| compound | space group | case | theory | result | measured |
|---|---|---|---|---|---|
| NiCuBa2O4 | C2/m, #12 | (001) in-plane biaxial strain of -1% | HSE06 | lowest optical phonon at the zone centre (negative if imaginary) 19.51 cm⁻¹ | - |
| CdLi2GeSe4 | I-42m, #121 | - | HSE06 | calculated smallest direct gap 2.124 eV | CdLi2GeSe4 (Pna21): band gap 2.5 eV (powder, diffuse reflectance) |
| In2Ga2AsSbP2 | Pm | at 1 GPa | PET-OMAD-S (machine-learned potential) | volume 25 Å³ per atom | - |
| AcCsSeTe | R3m, #160 | uniaxial ε_[0001] = -2.4%, ε⊥ = 0 | HSE06 | mean distance to the nearest neighbour 3.328 Å; shortest distance from Te to its first shell of neighbours 3.324 Å; longest distance from Te to its first shell of neighbours 3.324 Å | - |